Computed values

At the HSEsol level, cubic BaTiO3 shows a calculated smallest direct gap of 3.119 eV. Measurements on it find a band gap of 3.41 eV (thermal gap from high-temperature equilibrium conductivity (above 600 C), conductivity minimum vs PO2).
According to GGA-PBE, Sc2TiS4Cl2 in I4/mmm has a calculated smallest direct gap of 1.151 eV.
At the HSE level, a two-dimensional (2D) nanosheet of CdI2 shows a calculated smallest direct gap of 3.801 eV.
According to GGA-PBEsol, MgZnO2 in R3m (+1.2% biaxial strain in the (0001) plane) has a calculated smallest direct gap of 1.573 eV. In the lab, MgZnO2 (alloy, P63mc) shows a band gap of 4.5 eV (film).
According to r²SCAN, NaSnP in P6_3mc has a calculated smallest direct gap of 1.565 eV.
At the r²SCAN level, MgZnHf2O6 in R3 shows a calculated smallest direct gap of 5.328 eV.
According to HSE, GeTiO3 in P4mm has a calculated smallest direct gap of 4.071 eV.
At the PBE0 level, WSTe in R3m (at 4 GPa) shows a calculated smallest direct gap of 2.555 eV.
According to GGA-PBEsol, Mg4SSe2Te in Cm has a calculated smallest direct gap of 1.927 eV.
At the GGA-PBE level, H2Sb2HfO6 in P-3m1 shows a calculated smallest direct gap of 3.036 eV.
According to PBE+D3(BJ), HgZnPI in Pmm2 has a calculated smallest direct gap of 1.235 eV.
At the GGA-PBEsol level, cubic GeTe in Fm-3m shows a calculated smallest direct gap of 0.194 eV.
According to HSE, Ga3PAs2 in P3m1 has a calculated smallest direct gap of 1.186 eV.
According to HSE, BaSrMoWO8 in I-4 has a calculated smallest direct gap of 5.582 eV.
At the HSE06@PBE level, KAuO2 in Cmcm shows a calculated smallest direct gap of 3.846 eV.
According to HSE06@PBE, Zn8S5Se3 in P3m1 has a calculated smallest direct gap of 2.542 eV.
According to LDA (VWN), W2Se3Te in P3m1 (under 8 GPa) has a calculated smallest direct gap of 1.260 eV.
At the HSE06@PBE level, Cd5ZnSe6 in R3 shows a calculated smallest direct gap of 1.528 eV.
At the GGA-PBE level, Cd4S3Se in P3m1 (under 4 GPa) shows a calculated smallest direct gap of 0.882 eV.
According to GGA-PBEsol, Cs6ZnSnS6 in Cm (under biaxial strain of +1.2% in the (100) plane) has a calculated smallest direct gap of 1.956 eV.
According to PBE+D3, α-MgSO4 (shear strain of +5.4% between the [010] and [100] directions) has a calculated smallest direct gap of 5.588 eV.
According to HSE, LiCuS2 in Pnnm (under biaxial strain of -3% in the (010) plane) has a calculated smallest direct gap of 1.775 eV.
According to GGA-PBE, a sheet of Bi3SbSe6 has a calculated smallest direct gap of 1.139 eV.
According to HSE06@PBE, Sn3Ge3SeS2Te3 in Cm has a calculated smallest direct gap of 0.762 eV.